Calculated properties

Q: What does DFT-r2SCAN give for TiAs2O7 (C2/c)?
A: The first moment of the normalized titanium partial phonon density of states is 311 1/cm, the first moment of the normalized arsenic partial phonon density of states is 327 1/cm and the first moment of the normalized oxygen partial phonon density of states is 469 1/cm.

Q: What does DFT-r2SCAN give for rhombohedral Ba₂Mg₁₆Al (R3m, no. 160)?
A: The ħω_max is 39 meV.

Task: estimate the DFT-r2SCAN result for elpasolite Rb₂NaAlF₆ (evaluated at temperature T = 300 K).
Answer: phonon frequency at which cumulative κ_lat reaches 50% of the total 60 1/cm and phonon frequency at which cumulative κ_lat reaches 90% of the total 131 1/cm

Q: What does DFT-r2SCAN give for TaAs2 (C2/m)?
A: The phonon free energy at 50 K is 33 meV per atom, the phonon free energy at 100 K is 31 meV per atom, the phonon free energy at 200 K is 15 meV per atom, the phonon free energy at 298 K is -12 meV per atom, the phonon free energy at 600 K is -136 meV per atom and the phonon free energy at 1000 K is -361 meV per atom.

Task: estimate the r2SCAN+rVV10 result for Ba2S3 (I41md) (at 300 K).
Answer: κL 0.85 W m⁻¹ K⁻¹, kL (no isotope scattering) 0.85 W m⁻¹ K⁻¹, polycrystalline lattice thermal conductivity (100 nm grain size) 0.70 W m⁻¹ K⁻¹, phonon thermal diffusivity Dph 0.62 mm²/s, heat capacity at constant volume (Cv) 1.37 MJ/(m³ K) and heat-capacity-weighted anharmonic linewidth-to-frequency ratio in percent 5.0

Q: What does r2SCAN+U give for tetragonal GaCrTeO₆ (P4₂nm, no. 102)?
A: The Ga root mean square displacement (1D RMSD) at 0 K is 0.035 Å, the Cr root mean square displacement (1D RMSD) at 0 K is 0.034 Å, the Te root mean square displacement (1D RMSD) at 0 K is 0.026 Å and the O root mean square displacement (1D RMSD) at 0 K is 0.051 Å.

Task: estimate the DFT-r2SCAN result for monoclinic Sr₂HoSbO₆ (P2₁/c, no. 14).
Answer: phonon free energy at 50 K 57 meV per atom, phonon free energy at 100 K 55 meV per atom, phonon free energy at 200 K 44 meV per atom, phonon free energy at 298 K 24 meV per atom, phonon free energy at 600 K -75 meV per atom and phonon free energy at 1000 K -263 meV per atom

Measurements on ScB2 (P6/mmm) find a resistivity of 15 μΩ cm (295 K) and a resistivity of 55 μΩ cm (293 K, approximate, read from a figure).
Task: estimate the DFT-r2SCAN result for AlB2-type scandium diboride.
Answer: resistivity at 300 K with current parallel to a 8.4 uOhm cm and electrical resistivity along the c axis at 300 K 9.3 uOhm cm

Q: What does r2SCAN+U give for monoclinic Zn₂V₃O₈ (C2/m, no. 12)?
A: The highest phonon frequency ω_max is 763 1/cm, the maximum ωLO(Γ) is 749 1/cm, the average phonon frequency ⟨ω⟩ is 371 1/cm, the Debye characteristic temperature from the first moment of the phonon spectrum is 712 K, the maximum phonon gap is 0 1/cm and the ZPE is 69.0 meV per atom.

Q: What does r2SCAN + spin-orbit coupling give for holes in monoclinic RbBe₂F₅ (C2, no. 5) (remark: The holes are so heavy that they may hop rather than move in bands, which the calculation assumes)?
A: The thermoelectric power (TEP) at 600 K with doping of 1e+18 per cubic centimetre is 880 μV K⁻¹, the thermoelectric power (TEP) at 600 K with doping of 1e+19 per cubic centimetre is 681 μV K⁻¹, the thermoelectric power (TEP) at 600 K with doping of 1e+20 per cubic centimetre is 483 μV K⁻¹ and the thermoelectric power (TEP) at 600 K with doping of 1e+21 per cubic centimetre is 285 μV K⁻¹.

Task: estimate the HSE06 + spin-orbit coupling result for electrons in monoclinic Sb₄O₅Cl₂ (P2₁/c, no. 14).
Answer: thermoelectric power (TEP) at 900 K with doping of 1e+18 per cubic centimetre -694 μV K⁻¹, thermoelectric power (TEP) at 900 K with doping of 1e+19 per cubic centimetre -496 μV K⁻¹, thermoelectric power (TEP) at 900 K with doping of 1e+20 per cubic centimetre -302 μV K⁻¹ and thermoelectric power (TEP) at 900 K with doping of 1e+21 per cubic centimetre -135 μV K⁻¹

Task: estimate the HSE06 + spin-orbit coupling result for holes in cubic Mg₃HgS₄ (P4̄3m, no. 215).
Answer: thermoelectric power (TEP) at 300 K with doping of 1e+18 per cubic centimetre 663 μV K⁻¹, thermoelectric power (TEP) at 300 K with doping of 1e+19 per cubic centimetre 466 μV K⁻¹, thermoelectric power (TEP) at 300 K with doping of 1e+20 per cubic centimetre 275 μV K⁻¹ and thermoelectric power (TEP) at 300 K with doping of 1e+21 per cubic centimetre 122 μV K⁻¹

Task: estimate the DFT-HSE06 result for Ruddlesden–Popper Na₂La₂Ti₃O₁₀.
Answer: electronic contribution to the dielectric constant 4.28, n 2.07, birefringence Δn 0.117, normal-incidence reflectance below the band gap 0.121 and electronic polarisability 26.3 Å³ per formula unit

Task: estimate the DFT-r2SCAN result for monoclinic Zn₂Si₂SbAs₃ (C2, no. 5) (evaluated at temperature T = 300 K).
Answer: Λ_median of heat-carrying phonons 230 nm, median group velocity vg of the heat carriers 2.7 km s⁻¹ and median phonon lifetime (heat-carrying modes) 82 ps

Task: estimate the r2SCAN and r2SCAN+rVV10 result for Th3Sb4 (I-43d).
Answer: electronic contribution to the dielectric constant 26.5, ε0 − ε∞ 9.59, n 5.14, birefringence Δn 0.000, normal-incidence reflectance below the band gap 0.455 and electronic polarisability 44.7 Å³ per formula unit

Task: estimate the HSE06 + spin-orbit coupling result for electrons in RbCuPdSe5 (P21/m).
Answer: thermoelectric power (TEP) at 600 K with doping of 1e+18 per cubic centimetre -634 μV K⁻¹, thermoelectric power (TEP) at 600 K with doping of 1e+19 per cubic centimetre -437 μV K⁻¹, thermoelectric power (TEP) at 600 K with doping of 1e+20 per cubic centimetre -244 μV K⁻¹ and thermoelectric power (TEP) at 600 K with doping of 1e+21 per cubic centimetre -101 μV K⁻¹

Task: estimate the DFT-r2SCAN result for Ba2Zn2As2O (C2/m).
Answer: formation energy -1.41 eV per atom

Q: What does r2SCAN + spin-orbit coupling give for electrons in trigonal La₆Al₂SiS₁₄ (P3, no. 143)?
A: The thermoelectric power (TEP) at 900 K with doping of 1e+18 per cubic centimetre is -654 μV K⁻¹, the thermoelectric power (TEP) at 900 K with doping of 1e+19 per cubic centimetre is -456 μV K⁻¹, the thermoelectric power (TEP) at 900 K with doping of 1e+20 per cubic centimetre is -258 μV K⁻¹ and the thermoelectric power (TEP) at 900 K with doping of 1e+21 per cubic centimetre is -67 μV K⁻¹.

Q: What does DFT-r2SCAN give for Ca2SiB2O7 (P-421m) (at 300 K)?
A: The lattice thermal conductivity along the a axis is 10 W m⁻¹ K⁻¹, the b-axis lattice thermal conductivity is 10 W m⁻¹ K⁻¹ and the phonon thermal conductivity parallel to c is 8.6 W m⁻¹ K⁻¹.

Task: estimate the HSE06 + spin-orbit coupling result for tetragonal CuAlGeTe₄ (I4̄, no. 82).
Answer: S (undoped, 300 K) 67 μV K⁻¹, S (undoped, 600 K) -3 μV K⁻¹ and S (undoped, 900 K) 7 μV K⁻¹

Q: What does r2SCAN and HSE06 give for monoclinic Ag₂PdCr₂S₆ (C2/m, no. 12)?
A: The electronic contribution to the dielectric constant is 8.20, the ε0 − ε∞ is 1.56, the n is 2.86, the birefringence Δn is 0.511, the normal-incidence reflectance below the band gap is 0.233 and the electronic polarisability is 37.9 Å³ per formula unit.

Q: What does r2SCAN+rVV10 give for rhombohedral Cs₃In₂Cl₉ (R3̄c, no. 167)?
A: The theoretical direct gap Eg^dir is 4.10 eV.

Task: estimate the HSE06 + spin-orbit coupling result for triclinic ZnGa₂Te₃Se (P1, no. 1).
Answer: ratio of electrical conductivity to relaxation time along the highest-conductivity axis at 900 K without doping 0.00031 ×10¹⁸ per Ω m s, undoped electrical conductivity normalised by relaxation time τ (second principal axis, 900 K) 0.00025 ×10¹⁸ per Ω m s and undoped σ/τ along the least conducting axis at 900 K 0.00012 ×10¹⁸ per Ω m s

Experimentally, MgF2 (tetragonal, P42/mnm) has a Debye temperature of 535 K (single crystal).
Q: What does DFT-r2SCAN give for MgF2 (Pbcn)?
A: The highest phonon frequency ω_max is 625 1/cm, the maximum ωLO(Γ) is 625 1/cm, the average phonon frequency ⟨ω⟩ is 327 1/cm, the Debye characteristic temperature from the first moment of the phonon spectrum is 627 K, the maximum phonon gap is 0 1/cm and the ZPE is 60.8 meV per atom.